Simulation summary

With non-SCC DFTB (tight binding), we obtain for SiO2 [Ima2] (-1% biaxial strain in the (001) plane) a mean atomic volume of 16.4 Å³/atom. Measurements on unstrained SiO2 (P3221) find a volume of 12.55 Å³/atom (diffraction).

Calculations on rutile NiF2 [P42/mnm] with LDA+U yield a mean atomic volume of 10.5 Å³/atom. Experimentally, it has a volume of 11.11 Å³/atom (diffraction).

With GGA-PBE, we obtain for Al6PtCo [P-6m2] a mean atomic volume of 15.1 Å³/atom.

Calculations on Te [Pm-3m] with r²SCAN yield a mean atomic volume of 32.4 Å³/atom. In the lab, Te (P3121) shows a volume of 33.99 Å³/atom (diffraction).

Calculations on Pb4SeTe3 [R-3m] (-3% uniaxial strain along [11-20]) with PET-MAD-S 1.6 (machine-learned potential) yield a mean atomic volume of 33.4 Å³/atom.

With rev-vdW-DF2, we obtain for As2AlB3N6 [P3m1] (at 2 GPa) a mean atomic volume of 10.4 Å³/atom.

With SevenNet-l3i5 (machine-learned potential), we obtain for CuNi [Cmmm] a mean atomic volume of 11.3 Å³/atom.

Calculations on Cs4Ge3S3 [Fmm2] (at 1 GPa) with GGA-PBEsol yield a mean atomic volume of 33.4 Å³/atom.

Calculations on NiAs-type PtSb [P6_3/mmc] (+1% biaxial strain in the (11-20) plane) with PET-OMAD-S (machine-learned potential) yield a mean atomic volume of 20.7 Å³/atom. In experiments on unstrained PtSb (P63/mmc), the volume is 20.10 Å³/atom (diffraction).

Calculations on MgLiH2 [P4/mmm] (at 10 GPa) with PET-OMAD-S (machine-learned potential) yield a mean atomic volume of 9.5 Å³/atom.

Calculations on Mn2P [P-62m] (spins ferromagnetic) with revTPSS yield a mean atomic volume of 11.2 Å³/atom. As measured, Mn2P (P-62m) has a volume of 12.26 Å³/atom (diffraction).

Calculations on Cu2ClF [P4/mmm] with r²SCAN (remark: doubtful) yield a mean atomic volume of 13.9 Å³/atom.

Calculations on Al6FeMo [C2/m] (+1.2% biaxial strain in the (100) plane) with GGA-PBEsol yield a mean atomic volume of 14.4 Å³/atom.

Calculations on AlLaO3 [I4/mcm] with GGA-PBEsol yield a mean atomic volume of 10.8 Å³/atom. As measured, AlLaO3 (Pm-3m) has a volume of 11.11 Å³/atom (diffraction).

Calculations on Ni2BaP2 [I4/mmm] (+1% biaxial strain in the (001) plane) with GGA-PBE yield a mean atomic volume of 18.9 Å³/atom.

With PET-OMat-S (machine-learned potential), we obtain for IrMoSi [F-43m] a mean atomic volume of 16.7 Å³/atom.